Calculated properties

formula; space group; system; functional; volume [Å³ per atom]; measured
monoclinic AlV3O9; C2/c; -; r2SCAN+U; 14.6; -
cubic Er3Cu3Sb4; I-43d; -; DFT-r2SCAN; 21.4; -
tetragonal MgHg2CdSe4; I-42m; -; DFT-r2SCAN; 28.5; -
cubic HfNb2Re; Fm-3m; -; DFT-r2SCAN; 17.5; -
Na4(O2)3; Cc; -; DFT-HSE06; 12.8; -
orthorhombic PrSnH; Cmcm; -; DFT-r2SCAN; 20.4; -
HfCoSn; P-62c; no spin; DFT-r2SCAN; 17.1; -
triclinic Mg2CdZn2S5; P1; -; DFT-r2SCAN; 21.8; -
TlBiCu16Hg6Ge8S32; Cm; no spin; r2SCANh; 20.2; -
CuAl2-type FeGe2; -; -; revTPSS; 13.7; -
Ca5UN5; C2/m; -; r2SCAN+rVV10; 16.1; -
Ca2CrTaO6; P21/c; -; DFT-HSE06; 11.4; -
orthorhombic BaSnS3; Pnma; -; DFT-r2SCAN; 24.9; -
monoclinic HgZn31O16Se16; C2; -; r2SCANh; 16.5; -
orthorhombic Rh16HfW7O48; Fmmm; -; DFT-r2SCAN; 10.8; -
orthorhombic Nb36PdSi23; Pmm2; NSP calculation; DFT-r2SCAN; 15.9; -
rhombohedral KNaCl2; R-3m; -; DFT-r2SCAN; 26.4; -
tetragonal ThAg8Al4; I4/mmm; -; DFT-r2SCAN; 18.5; -
triclinic LaY17Ir6O36; P1; -; r2SCANh; 13.6; -
Zr4O; R-3; -; r2SCAN+rVV10; 19.0; -
orthorhombic Y3VO6; Cmc21; -; r2SCAN+U; 13.4; -
monoclinic Mg3Hg2Se5; C2; -; r2SCAN+rVV10; 27.1; -
Cu2MnAl Heusler alloy; -; -; DFT-r2SCAN; 12.9; volume = 13.17 Å³/atom (diffraction)
rhombohedral Sc5Sb4Se; R-3m; -; DFT-r2SCAN; 24.4; -